gallium monophosphide (GaP) by PBEsol+D3(BJ) => computed minimum direct band gap 1.865 eV; vs expt.: smallest direct gap = 2.78 eV (298 K, at zone centre)
CNb₂O (Imm2), neutral vacant niobium site (next to 4 C and 2 O), 36-atom cell, from the pure elements by LDA (remark: doubtful: it includes the strain energy of another functional's geometry) => formation enthalpy 4.19 eV
MoSi₆W₂ (C222) by vdW-DF-C09 (remark: doubtful: it includes the strain energy of another functional's geometry) => formation energy per atom -0.39 eV per atom
Cd₃Ni₃S₄ (Pm) by optB88-vdW (remark: doubtful) => density of states within about 0.4 eV of the Fermi energy 0.355 states/eV per atom
InGaSSe (R3m), sheet, 1 layer by PBE0@PBE => computed minimum direct band gap 2.902 eV
theta-aluminum(III) oxide (C2/m), neutral vacant oxygen site (site 2 of 3), 30-atom cell, Al-rich by PBE => formation enthalpy 1.14 eV
F₃H₅Mg₂Zn₂ (Cm) by PBE => mass per unit volume 3.216 g/cc, ⟨d_NN⟩ 1.842 Å, unit cell dimension a 6.707 Å, b-axis lattice constant 6.143 Å, c-axis length 6.054 Å, lattice parameter β (conventional cell) 92.08 deg
PbSi₅ (P3m1) by PBE => density of states within about 0.4 eV of the Fermi energy 0.145 states/eV per atom
phenacite-type trigermanium tetranitride, (0001) surface, 6.2 Å film by HSE06@PBE => electron affinity χ 4.92 eV
LuN₄Sc₃ (R3̄m), substitutional zirconium on the scandium site (site 1 of 2), 1 in 12 by PET-OMat-S (machine-learned potential) => substitution energy -0.32 eV
wurtzite gallium(III) antimonide, (101̄0) surface, 3.7 Å film by PBEsol => computed bandgap energy 1.17 eV; vs expt.: GaSb (P63mc): band gap = 0.84 eV (nanostructure, monochromated valence EELS onset)
As₂CdFeNa₂ (P4̄m2), (001) surface, 14.4 Å film by PBEsol => workfunction 2.35 eV
As₂In₅P₂Sb (Imm2) by PBE (remark: doubtful) => Hill-averaged shear modulus G_H 25.79 GPa, Young's modulus (Voigt–Reuss–Hill average) 65.82 GPa, polycrystalline Poisson's ratio ν (Hill average) 0.276, Vickers hardness H_V from an empirical formula 3.894 GPa, polycrystalline longitudinal sound velocity 4.042 km/s, transverse wave speed c_T in a polycrystalline solid 2.248 km/s
AlGa₂In₂N₆Sc (Cm) by PBEsol => electron effective mass 0.20 mₑ
Co₃Fe (Pm3̄m) by PBEsol => magnetic moment 1.78 μB per atom
h-BN-type magnesium monoxide, (112̄0) surface, 7.0 Å film by LDA (remark: doubtful: it includes the strain energy of another functional's geometry) => specific surface energy 1.49 J m⁻²; vs expt.: MgO (Fm-3m): mean surface energy = 1 J/m² (298 K, in vacuum or inert gas)
4H-stannic sulfide, isolated sheet, 2 layers by PBE0@PBE => electron affinity χ 4.70 eV; vs expt.: SnS2 (P-3m1): electron affinity = 4.24 eV
CuPt3Al12 (Im-3m) by PET-OMat-S (machine-learned potential) => bulk modulus B_0 127 GPa
C₂CrTi (R3̄m), (112̄0) surface, 7.3 Å film by PBE (remark: doubtful: it includes the strain energy of another functional's geometry) => specific surface energy 2.86 J m⁻²
MgAg (R-3m) by EAM (force field) (remark: doubtful: it relaxed to a cell whose proportions differ from the given one's by over 8%) => bulk modulus B_0 64 GPa; vs expt.: MgAg (beta', Pm-3m): bulk modulus = 64.8 GPa (single crystal, 350 K, from single-crystal elastic constants)
GeNa₈O₆Sn (P1) by PBEsol (remark: doubtful) => electron effective mass 1.47 mₑ
monoclinic zirconium(IV) oxide, (010) surface, 10.5 Å film by LDA (remark: doubtful: it includes the strain energy of another functional's geometry) => specific surface energy 2.70 J m⁻²; vs expt.: ZrO2 (monoclinic, P21/c): mean surface energy = 1.9 J/m² (surface enthalpy, derived from calorimetric data)
CsMn₂P₂ (I4/mmm), (101) surface, 3.7 Å film by LDA (remark: doubtful) => density of states within about 0.2 eV of the Fermi energy 0.345 states/eV per atom, spin polarization P close to the Fermi level -37.16 %
alpha-germanium(II) sulfide, isolated sheet, 1 layer by rev-vdW-DF2 => ⟨d_NN⟩ 2.415 Å, thickness excluding van der Waals radii 2.577 Å, unit cell dimension a 3.677 Å, b-axis lattice constant 4.319 Å